DFT results

[B3LYP] CsKPtF6 (F-43m), +3% uniaxial strain parallel to [111]: calculated energy gap = 5.12 eV
[RPBE] α-Ca: elastic stiffness c44 = 19.10 GPa, VRH Poisson's ratio = 0.331, polycrystalline P-wave velocity = 4.734 km s⁻¹, speed of sound (shear waves, polycrystal) = 2.381 km s⁻¹, Debye temperature derived from elastic moduli = 228.0 K [expt.: C44 = 16.3 GPa (inelastic neutron scattering), Poisson's ratio = 0.31 (fcc, polycrystal, derived from measured elastic moduli), longitudinal speed of sound = 4180 m/s, or 4.18 km/s (α (Cu type, fcc)), transverse speed of sound = 2.49 km/s, Debye temperature = 234 K (calorimetric, low-temperature limit, T to 0 K)]
[PET-OMat-S (machine-learned potential)] Sn2Zn2S3Se (P3m1): heat of formation = -0.49 eV/atom
[PBE] GaAlN2 (Pm): lattice parameter a = 5.483 Å, b-axis lattice constant = 3.166 Å, c = 10.50 Å, density = 4.613 g/cm³, mean nearest-neighbour (NN) spacing = 1.922 Å, cell angle beta (conventional cell) = 100.0 deg
[PBE] Sr2MnFeO6 (Fm-3m), at 7.5 GPa: lattice parameter a = 7.600 Å, density = 5.781 g/cm³, mean nearest-neighbour (NN) spacing = 2.054 Å, minimum first-shell distance around Mn = 1.906 Å, distance from manganese to the furthest atom in its first coordination sphere = 1.906 Å, volume strain ε_V = -4.403 %
[HSE06] In2NSb (P-4m2): calculated energy gap = 0.00 eV
[PET-OMat-S (machine-learned potential)] Ca2FeNbO6 (Pmm2) (remark: without LO-TO splitting): highest Γ-point phonon frequency = 749 1/cm
[PBEsol] paraelectric LiNbO3, at a pressure of 2.5 GPa: lattice parameter a = 5.156 Å, c = 13.57 Å, density = 4.715 g/cm³, mean nearest-neighbour (NN) spacing = 1.952 Å, minimum first-shell distance around O = 1.946 Å, distance from oxygen to the furthest atom in its first coordination sphere = 1.973 Å [expt.: LiNbO3 (R-3c) at ambient pressure: a = 5.138, c = 13.499 Å (diffraction); LiNbO3 (point group 3m, R3c) at ambient pressure: density = 4.7 g/cm³ (single crystal)]
[r2SCAN+rVV10] Hf3ZrO8 (Amm2), +1.6% strain along [100], no Poisson relaxation: effective mass of electrons = 0.89 mₑ
[PBE] cubic CaF2: volume per atom = 14.0 A^3/atom [expt.: volume = 13.50 Å³/atom (100 K, diffraction)]
[PBEsol] P3Sb (Pm): Debye temperature derived from elastic moduli = 301.8 K
[mBJ] orthorhombic MgGeN2 (Pna2_1): calculated energy gap = 4.07 eV [expt.: MgGeN2 (Pna21): band gap = 4.28 eV (film, optical transmittance)]